At the r²SCAN level, InGaSe2 [Cc] shows an atomic volume of 27.5 Å3/atom.
At the N12-SX level, the strontium gallium oxide SrGa4O7 [#15] (-0.8% [001] uniaxial strain) shows a calculated E_gap of 4.59 eV.
In the lab, SiS2 (I-42d) shows a volume of 21.34 Å³/atom (diffraction). At the LDA level, CdI2-type SiS2 shows an atomic volume of 17.4 Å3/atom.
According to r²SCAN, Al5As2P3 [#160] (under biaxial strain of +1.5% in the (0001) plane) has a strain along the (0001) plane normal of -0.725 %.